DFT results

beta-Sn (space group I41/amd), +1.5% uniaxial strain along [100], other dimensions held
functional: HSE06
remark: without LO-TO splitting
highest phonon wavenumber at q = 0 (without LO–TO splitting): 121 cm^-1
observed: unstrained Sn (beta-Sn, body-centred tetragonal, I41/amd): highest zone-centre phonon 125.1 cm⁻¹ (300 K, Raman scattering)

w-BN (space group P63mc, #186)
functional: PBEsol+D3(BJ)
remark: without LO-TO splitting
highest phonon wavenumber at q = 0 (without LO–TO splitting): 1125 cm^-1
observed: BN (hexagonal, AA' stacking, P63/mmc): highest zone-centre phonon 1366 cm⁻¹ (Raman spectroscopy)

VAg (space group P4/nmm)
functional: PET-OMat-S (machine-learned potential)
remark: without LO-TO splitting
highest phonon wavenumber at q = 0 (without LO–TO splitting): 281 cm^-1

Sn2GeSe3 (space group P3m1)
functional: PBEsol
remark: without LO-TO splitting
highest phonon wavenumber at q = 0 (without LO–TO splitting): 171 cm^-1

LuZrCu2Ga2 (space group P-6m2)
functional: PET-MAD-S 1.6 (machine-learned potential)
remark: without LO-TO splitting
highest phonon wavenumber at q = 0 (without LO–TO splitting): 226 cm^-1

rh-In2O3, biaxially strained by -0.75% in the (11-20) plane
functional: r2SCAN
remark: without LO-TO splitting
highest phonon wavenumber at q = 0 (without LO–TO splitting): 618 cm^-1
observed: In2O3 (R-3c): highest zone-centre phonon 590 cm⁻¹ (the highest Raman-active mode, of Eg symmetry, at room temperature, by Raman scattering, on a powder)

ReSSe (space group C2/m, #12)
functional: optPBE-vdW
remark: without LO-TO splitting
highest phonon wavenumber at q = 0 (without LO–TO splitting): 337 cm^-1

TaAu6Al (space group P4/mmm, #123)
functional: HSE06
remark: without LO-TO splitting
highest phonon wavenumber at q = 0 (without LO–TO splitting): 236 cm^-1

In3AlP2As2 (space group Amm2, #38), ε_[001] = +0.5%, uniaxial
functional: PBEsol
remark: without LO-TO splitting
highest phonon wavenumber at q = 0 (without LO–TO splitting): 364 cm^-1

InGaBr6 (space group C2)
functional: PET-MAD-S 1.6+D3(BJ) (machine-learned potential)
remark: without LO-TO splitting
highest phonon wavenumber at q = 0 (without LO–TO splitting): 223 cm^-1

K2CaIBr3 (space group Cm, #8), ε_[010] = +1%, uniaxial
functional: r2SCAN
remark: without LO-TO splitting
highest phonon wavenumber at q = 0 (without LO–TO splitting): 199 cm^-1

Ir2CuZn (space group P4mm, #99), uniaxially strained by +1.5% along [100], zero transverse strain
functional: PBEsol
remark: without LO-TO splitting
highest phonon wavenumber at q = 0 (without LO–TO splitting): 220 cm^-1